With HSE, we obtain for CmBO3 in P-1 a theoretical band gap of 5.62 eV.
With HSE, we obtain for Tl2TeBr6 in I4/m a theoretical band gap of 2.74 eV. As measured, Tl2TeBr6 (P4/mnc) has an optical gap of 2.06 eV (optical).
With HSE, we obtain for Ca2SnI6 in P-3m1 a theoretical band gap of 2.69 eV.
Calculations on RbKFe2O4 in C2221 with r²SCAN yield a theoretical band gap of 2.70 eV.